First-principles data

Calculations on Pd3Ga (P6_3/mmc, hexagonal) with DFT (LDA) yield an electronic density of states near the Fermi level (within about 0.2 eV) of 0.899 states/eV per atom.
With HSE12s, we obtain for Rh5MgAl4 (P4/mmm, tetragonal) an electronic density of states near the Fermi level (within about 0.2 eV) of 0.135 states/eV per atom.
Calculations on NbAg8 (I4/mmm, tetragonal) with DFT-r2SCAN yield an electronic density of states near the Fermi level (within about 0.2 eV) of 0.720 states/eV per atom, a Hill-averaged shear modulus G_H of 25.28 GPa, a Young's modulus (Voigt–Reuss–Hill average) of 70.46 GPa, a second-order elastic constant C11 of 137.3 GPa, a second-order elastic constant C12 of 80.85 GPa and a second-order elastic constant C13 of 110.2 GPa.
Calculations on Rb2VBr5 (I4mm) (-2.4% uniaxial strain along [001]) with WC (remark: doubtful: the average over energy may be far from the value at the Fermi level itself, and can even change the other way) yield an electronic density of states near the Fermi level (within about 0.2 eV) of 0.802 states/eV per atom.
Calculations on Pt2RhAl3 (P4/mmm) with WC yield an electronic density of states near the Fermi level (within about 0.2 eV) of 0.404 states/eV per atom.
Calculations on Ag3RhCo6 (P3m1, trigonal) (lattice fixed to that of Ir3RhCo6) with DFT-HSE06 yield an electronic density of states near the Fermi level (within about 0.2 eV) of 0.320 states/eV per atom, a spin polarization P close to the Fermi level of -21.44 % and a largest local magnetic moment (spin contribution) of 2.276 Bohr magnetons.
With DFT-HSE06, we obtain for Ti2Cr (I4/mmm, tetragonal) ((001) biaxial strain, ε_∥ = +3%, ε_⊥ = 0) an electronic density of states near the Fermi level (within about 0.2 eV) of 0.828 states/eV per atom and an avg. Fermi velocity v_F of 3.853 10⁵ m/s.
Calculations on rock-salt titanium monocarbide (Fm-3m, cubic) (under uniaxial strain of +1% in the [110] direction, other dimensions fixed) with TM yield an electronic density of states near the Fermi level (within about 0.2 eV) of 0.145 states/eV per atom, a total energy per atom referenced to zero strain of 1.403 meV/atom and a uniaxial stress σ (positive in tension) of 5.092 GPa.
Calculations on Mg2ScAs2 (P-3m1, trigonal) with rVV10 yield an electronic density of states near the Fermi level (within about 0.2 eV) of 0.499 states/eV per atom.
Calculations on Mo4GaGeC2 (P-6m2, hexagonal) ([0001] axis strained uniaxially by -3%) with DFT (LDA) yield an electronic density of states near the Fermi level (within about 0.2 eV) of 0.529 states/eV per atom.
Calculations on Ca2Ir4ZnSi3 (P-4m2, tetragonal) with DFT-PBEsol yield an electronic density of states near the Fermi level (within about 0.2 eV) of 0.316 states/eV per atom, a Hill-averaged shear modulus G_H of 56.05 GPa, a Young's modulus (Voigt–Reuss–Hill average) of 150.8 GPa, a second-order elastic constant C11 of 238.7 GPa, a second-order elastic constant C12 of 111.9 GPa and a second-order elastic constant C13 of 132.4 GPa.
Calculations on La3ZnO (Pm-3m, cubic) with WC yield an electronic density of states near the Fermi level (within about 0.2 eV) of 0.689 states/eV per atom.
With DFT-PBEsol, we obtain for Ti2IrSi2 (P4/mbm, tetragonal) an electronic density of states near the Fermi level (within about 0.2 eV) of 0.519 states/eV per atom, a Hill-averaged shear modulus G_H of 125.0 GPa, a Young's modulus (Voigt–Reuss–Hill average) of 308.9 GPa, a second-order elastic constant C11 of 393.1 GPa, a second-order elastic constant C12 of 152.5 GPa and a second-order elastic constant C13 of 108.9 GPa.
Calculations on TiBiO3 (Pm-3m, cubic) with DFT-HSE06 yield an electronic density of states near the Fermi level (within about 0.2 eV) of 0.416 states/eV per atom.
Calculations on dicobalt boride (I4/mcm, tetragonal) ([110] axis strained uniaxially by +1%) with DFT-PBEsol yield an electronic density of states near the Fermi level (within about 0.2 eV) of 1.066 states/eV per atom, a spin polarization P close to the Fermi level of -49.35 %, a largest local magnetic moment (spin contribution) of 0.965 Bohr magnetons, a total energy per atom referenced to zero strain of 0.794 meV/atom and a uniaxial stress σ (positive in tension) of 2.929 GPa. Experiment gives unstrained Co2B (tetragonal CuAl2-type, I4/mcm) an ordered moment of 0.8 μB (for Co).
Calculations on MgTi2N (C2/m, monoclinic) with DFT-PBEsol yield an electronic density of states near the Fermi level (within about 0.2 eV) of 0.715 states/eV per atom and an avg. Fermi velocity v_F of 2.485 10⁵ m/s.
Calculations on Ca2MgAg4Al3 (P-4m2, tetragonal) with DFT (LDA) yield an electronic density of states near the Fermi level (within about 0.2 eV) of 0.472 states/eV per atom.
Calculations on RhCo2Pt2Al5 (P4/mmm) with HISS yield an electronic density of states near the Fermi level (within about 0.2 eV) of 0.176 states/eV per atom, a spin polarization P close to the Fermi level of 6.75 % and a largest local magnetic moment (spin contribution) of 1.548 Bohr magnetons.
With rev-vdW-DF2, we obtain for MoSn2S4Se2 (C2/m, monoclinic) an electronic density of states near the Fermi level (within about 0.2 eV) of 0.460 states/eV per atom, a spin polarization P close to the Fermi level of 34.31 % and a largest local magnetic moment (spin contribution) of 0.644 Bohr magnetons.
Calculations on Au3AgIn3Sb2 (I-4m2) (-3% biaxial strain in the (110) plane) with r2SCAN+SOC yield an electronic density of states near the Fermi level (within about 0.2 eV) of 0.285 states/eV per atom.
Calculations on Zr8Mo (I4/mmm, tetragonal) with vdW-DF-C09 yield an electronic density of states near the Fermi level (within about 0.2 eV) of 1.491 states/eV per atom.
Calculations on TiWAl6 (C2/m, monoclinic) ([100] axis strained uniaxially by -1%) with DFT-r2SCAN yield an electronic density of states near the Fermi level (within about 0.2 eV) of 0.186 states/eV per atom, a total energy per atom referenced to zero strain of 1.262 meV/atom and a uniaxial stress σ (positive in tension) of -2.662 GPa.
With DFT-PBEsol, we obtain for NbVFe6 (P-6m2) an electronic density of states near the Fermi level (within about 0.2 eV) of 1.390 states/eV per atom, a spin polarization P close to the Fermi level of -34.95 % and a largest local magnetic moment (spin contribution) of 0.837 Bohr magnetons.
With LAK, we obtain for Pt2Si3 (P63/mmc) an electronic density of states near the Fermi level (within about 0.2 eV) of 0.242 states/eV per atom.
Calculations on SrLa2Cu3Ag3 (P-62m, hexagonal) with vdW-DF3-opt1 yield an electronic density of states near the Fermi level (within about 0.2 eV) of 0.658 states/eV per atom.
Calculations on Ir2AgRu4 (Imm2, orthorhombic) with DFT (LDA) yield an electronic density of states near the Fermi level (within about 0.2 eV) of 0.966 states/eV per atom.
With AM05, we obtain for TaW2Ge (Ama2, orthorhombic) an electronic density of states near the Fermi level (within about 0.2 eV) of 0.420 states/eV per atom.
With DFT-r2SCAN, we obtain for TaMoAsP (Imm2, orthorhombic) ([100] axis strained uniaxially by +1.5%) an electronic density of states near the Fermi level (within about 0.2 eV) of 0.357 states/eV per atom, an avg. Fermi velocity v_F of 5.066 10⁵ m/s, a total energy per atom referenced to zero strain of 3.137 meV/atom and a uniaxial stress σ (positive in tension) of 4.212 GPa.
Calculations on Ti5Si (Cmmm, orthorhombic) with DFT-r2SCAN yield an electronic density of states near the Fermi level (within about 0.2 eV) of 0.980 states/eV per atom.
With DFT-PBEsol, we obtain for MgTaCo4Ga2 (P4/mmm) an electronic density of states near the Fermi level (within about 0.2 eV) of 0.637 states/eV per atom, a spin polarization P close to the Fermi level of 44.60 % and a largest local magnetic moment (spin contribution) of 0.300 Bohr magnetons.
With DFT-PBEsol, we obtain for NdGeSi (Cmcm, orthorhombic) an electronic density of states near the Fermi level (within about 0.2 eV) of 2.177 states/eV per atom, a spin polarization P close to the Fermi level of 64.44 % and a largest local magnetic moment (spin contribution) of 3.108 Bohr magnetons.
Calculations on SrAg2Pb2 (P4/nmm, tetragonal) with r2SCAN+rVV10+SOC (remark: doubtful) yield an electronic density of states near the Fermi level (within about 0.2 eV) of 0.481 states/eV per atom.